When WZr2Hf2C5 (R-3m, No. 166) is calculated with DFT (PBEsol), the lattice constant a is 3.230 Å, the lattice constant c is 39.66 Å, the density is 10.89 g/cm³, the mean distance to the nearest neighbour is 2.269 Å, the shortest distance from Zr to its first shell of neighbours is 2.310 Å and the longest distance from Zr to its first shell of neighbours is 2.323 Å.
We ran DFT (PBE) on Ti7NiSi8 (Cm) (-1.5% biaxial strain in the (001) plane) and found that its lattice constant a is 9.775 Å, its lattice constant b is 7.119 Å, its lattice constant c is 6.704 Å, its density is 4.403 g/cm³, its mean distance to the nearest neighbour is 2.439 Å and its shortest distance from Si to its first shell of neighbours is 2.360 Å.
When V2TiHfO8 (Imm2, No. 44) (+0.8% (001) biaxial strain) is calculated with DFT-LDA, the lattice constant a is 6.477 Å, the lattice constant b is 6.548 Å, the lattice constant c is 5.862 Å, the density is 6.094 g/cm³, the mean distance to the nearest neighbour is 1.887 Å and the shortest distance from V to its first shell of neighbours is 1.856 Å.
When Zn12FeV (Cmmm, No. 65) is calculated with DFT (PBE), the lattice constant a is 6.695 Å, the lattice constant b is 8.135 Å and the lattice constant c is 8.007 Å.
We ran DFT (PBEsol) on RuCoNiSi6 (P3m1) (at 3 GPa) and found that its lattice constant a is 3.808 Å, its lattice constant c is 9.495 Å, its density is 5.394 g/cm³, its mean distance to the nearest neighbour is 2.307 Å, its shortest distance from Ni to its first shell of neighbours is 2.322 Å and its longest distance from Ni to its first shell of neighbours is 2.343 Å.
We ran DFT (PBE) on thortveitite-type YDS (+1.6% (100) biaxial strain) and found that its lattice constant a is 6.843 Å, its lattice constant b is 9.208 Å, its lattice constant c is 4.858 Å, its density is 3.848 g/cm³, its mean distance to the nearest neighbour is 1.763 Å and its shortest distance from Y to its first shell of neighbours is 2.269 Å. Measurements on Y2Si2O7 (C2/m) find a = 6.873, b = 8.97, c = 4.718 Å (298 K, on the paper's own axes). Measurements on unstrained Y2Si2O7 (β, C2/m) find a density of 4.02 g/cm³ (theoretical (X-ray) density).
We ran PBE+U on AlVSr2O5 (Ima2, No. 46) and found that its lattice constant a is 15.10 Å, its lattice constant b is 5.810 Å and its lattice constant c is 5.570 Å.
We ran PBE+U on EuMn2CoGa2 (P6/mmm) and found that its lattice constant a is 9.339 Å and its lattice constant c is 4.079 Å.
When VInP2Br2 (P-6m2, No. 187) (ε_[1-100] = -2%, uniaxial) is calculated with PBE+D3(BJ), the lattice constant a is 3.623 Å, the lattice constant c is 11.76 Å, the density is 4.739 g/cm³, the mean distance to the nearest neighbour is 2.597 Å, the shortest distance from V to its first shell of neighbours is 2.379 Å and the longest distance from V to its first shell of neighbours is 2.391 Å.
When W4SeTe7 (P3m1, No. 156) (ε_[1-100] = -3%, uniaxial) is calculated with rev-vdW-DF2, the lattice constant a is 3.432 Å, the lattice constant c is 28.14 Å, the density is 9.703 g/cm³, the mean distance to the nearest neighbour is 2.687 Å, the shortest distance from Te to its first shell of neighbours is 2.712 Å and the longest distance from Te to its first shell of neighbours is 2.740 Å.
When In3Ag2Au3Pd4 (P-3m1, No. 164) (under 3 GPa pressure) is calculated with r2SCAN meta-GGA, the lattice constant a is 4.567 Å, the lattice constant c is 11.25 Å, the density is 12.88 g/cm³, the mean distance to the nearest neighbour is 2.755 Å, the shortest distance from Au to its first shell of neighbours is 2.756 Å and the longest distance from Au to its first shell of neighbours is 3.244 Å.
We ran DFT (PBE) on AlGa2In3N6 (Cm, No. 8) (under 12 GPa pressure) and found that its lattice constant a is 12.14 Å, its lattice constant b is 3.286 Å, its lattice constant c is 7.906 Å, its density is 6.487 g/cm³, its mean distance to the nearest neighbour is 1.970 Å and its shortest distance from Al to its first shell of neighbours is 1.871 Å.
We ran DFT (PBEsol) on Li2NbBiO6 (R-3) and found that its lattice constant a is 5.211 Å, its lattice constant c is 14.31 Å, its density is 6.095 g/cm³, its mean distance to the nearest neighbour is 1.972 Å, its shortest distance from Li to its first shell of neighbours is 1.955 Å and its longest distance from Li to its first shell of neighbours is 1.955 Å.
When In3GaN4 (Pm, No. 6) is calculated with DFT (PBE), the lattice constant a is 5.658 Å, the lattice constant b is 3.484 Å, the lattice constant c is 6.066 Å, the density is 6.531 g/cm³, the mean distance to the nearest neighbour is 2.075 Å and the β of the conventional cell is 90.07 °.
We ran DFT (PBE) on MoV2HfN4 (P2/m, No. 10) (-1.6% (001) biaxial strain) and found that its lattice constant a is 4.883 Å, its lattice constant b is 2.840 Å, its lattice constant c is 5.600 Å, its density is 9.244 g/cm³, its mean distance to the nearest neighbour is 2.126 Å and its shortest distance from V to its first shell of neighbours is 2.119 Å.
We ran DFT (PBEsol) on lead zirconium oxide (Pm-3m, No. 221) (under 6 GPa pressure) and found that its lattice constant a is 4.098 Å, its density is 8.360 g/cm³ and its mean distance to the nearest neighbour is 2.219 Å. In experiments on PbZrO3 (cubic perovskite, Pm-3m) at ambient pressure, the density is 7.9826 g/cm³ (520 K, X-ray density from lattice constant). In experiments on PbZrO3 (cubic perovskite, paraelectric, Pm-3m) at ambient pressure, a = 4.16 Å (523 K).
When BaPbZr2O6 (I4mm) (-0.8% biaxial strain in the (001) plane) is calculated with DFT (PBEsol), the lattice constant a is 5.835 Å, the lattice constant c is 8.477 Å, the density is 7.168 g/cm³, the mean distance to the nearest neighbour is 2.170 Å, the shortest distance from O to its first shell of neighbours is 2.009 Å and the longest distance from O to its first shell of neighbours is 2.230 Å.
When V2TiWSi4 (Pmm2, No. 25) (-1.5% (100) biaxial strain) is calculated with DFT (PBEsol), the lattice constant a is 3.081 Å, the lattice constant b is 7.691 Å, the lattice constant c is 4.556 Å, the density is 6.859 g/cm³, the mean distance to the nearest neighbour is 2.511 Å and the shortest distance from V to its first shell of neighbours is 2.475 Å.
We ran DFT (PBEsol) on Zn3HgS3Se (P3m1, No. 156) and found that its lattice constant a is 3.913 Å, its lattice constant c is 12.97 Å, its density is 5.522 g/cm³ and its mean distance to the nearest neighbour is 2.366 Å.
We ran r2SCAN meta-GGA on Hf4CN3 (Pm-3m) and found that its lattice constant a is 4.542 Å, its density is 13.61 g/cm³, its mean distance to the nearest neighbour is 2.271 Å, its shortest distance from N to its first shell of neighbours is 2.271 Å and its longest distance from N to its first shell of neighbours is 2.271 Å.
When WV (I4_1/amd, No. 141) (-4.5% (001) biaxial strain) is calculated with DFT (PBEsol), the lattice constant a is 5.859 Å, the lattice constant c is 6.404 Å, the density is 14.19 g/cm³, the mean distance to the nearest neighbour is 2.618 Å, the shortest distance from W to its first shell of neighbours is 2.618 Å and the longest distance from W to its first shell of neighbours is 2.618 Å.
We ran r2SCAN meta-GGA on Nb4V2C3 (C2/m) and found that its lattice constant a is 15.87 Å, its lattice constant b is 3.058 Å, its lattice constant c is 4.864 Å, its density is 7.171 g/cm³, its mean distance to the nearest neighbour is 2.120 Å and its β of the conventional cell is 90.83 °.
We ran PBE+D3(BJ) on MoW2TaS8 (Pmm2, No. 25) (ε_[100] = +2.4%, uniaxial) and found that its lattice constant a is 3.269 Å, its lattice constant b is 11.95 Å, its lattice constant c is 5.504 Å, its density is 6.957 g/cm³, its mean distance to the nearest neighbour is 2.412 Å and its shortest distance from W to its first shell of neighbours is 2.400 Å.
We ran DFT (PBEsol) on Zn6S5Se (P-4m2, No. 115) (ε_[110] = +1.5%, uniaxial) and found that its lattice constant a is 3.840 Å, its lattice constant c is 16.10 Å, its density is 4.418 g/cm³, its mean distance to the nearest neighbour is 2.335 Å, its shortest distance from S to its first shell of neighbours is 2.328 Å and its longest distance from S to its first shell of neighbours is 2.329 Å.
When CoAgCu (P3m1) is calculated with DFT (PBEsol) (remark: not the ground state), the lattice constant a is 2.639 Å, the lattice constant c is 6.454 Å, the density is 9.824 g/cm³ and the mean distance to the nearest neighbour is 2.531 Å.
We ran DFT (PBE) on Cu5In3O4 (C2, No. 5) (+0.75% (100) biaxial strain) and found that its lattice constant a is 6.219 Å, its lattice constant b is 7.453 Å, its lattice constant c is 9.287 Å, its density is 5.647 g/cm³, its mean distance to the nearest neighbour is 1.984 Å and its shortest distance from Cu to its first shell of neighbours is 1.839 Å.
When TlKI2 (P-3m1, No. 164) is calculated with DFT (PBE), the lattice constant a is 4.957 Å, the lattice constant c is 8.590 Å, the density is 4.517 g/cm³ and the mean distance to the nearest neighbour is 3.578 Å.
We ran DFT (PBE) on NbHfO4 (P-4m2, No. 115) (ε_[110] = -1.2%, uniaxial) and found that its lattice constant a is 3.565 Å, its lattice constant c is 5.158 Å, its density is 8.495 g/cm³, its mean distance to the nearest neighbour is 2.047 Å, its shortest distance from Hf to its first shell of neighbours is 2.057 Å and its longest distance from Hf to its first shell of neighbours is 2.057 Å.
When LaYAl2O6 (P-3m1) is calculated with DFT-LDA, the lattice constant a is 3.543 Å, the lattice constant c is 11.25 Å, the density is 5.132 g/cm³ and the mean distance to the nearest neighbour is 1.930 Å.
We ran r²SCAN+D3(BJ) on TaSnPt2Te8 (P2/m) (-0.75% biaxial strain in the (001) plane) and found that its lattice constant a is 5.856 Å, its lattice constant b is 8.143 Å, its lattice constant c is 6.952 Å, its density is 8.569 g/cm³, its mean distance to the nearest neighbour is 2.751 Å and its shortest distance from Sn to its first shell of neighbours is 2.931 Å.
When SnWO5 (Pmc21) is calculated with r2SCAN meta-GGA, the lattice constant a is 3.437 Å, the lattice constant b is 11.82 Å, the lattice constant c is 5.436 Å, the density is 5.752 g/cm³, the mean distance to the nearest neighbour is 1.845 Å and the shortest distance from O to its first shell of neighbours is 1.707 Å.
We ran DFT (PBEsol) on ilmenite FeTiO3 (R-3, No. 148) (ε_[0001] = +2%, uniaxial) and found that its lattice constant a is 4.997 Å, its lattice constant c is 14.14 Å, its density is 4.941 g/cm³, its mean distance to the nearest neighbour is 1.922 Å, its shortest distance from O to its first shell of neighbours is 1.893 Å and its longest distance from O to its first shell of neighbours is 2.130 Å. In experiments on unstrained FeTiO3 (ilmenite, R-3), a = 5.093, c = 14.055 Å and the density is 4.7 g/cm³.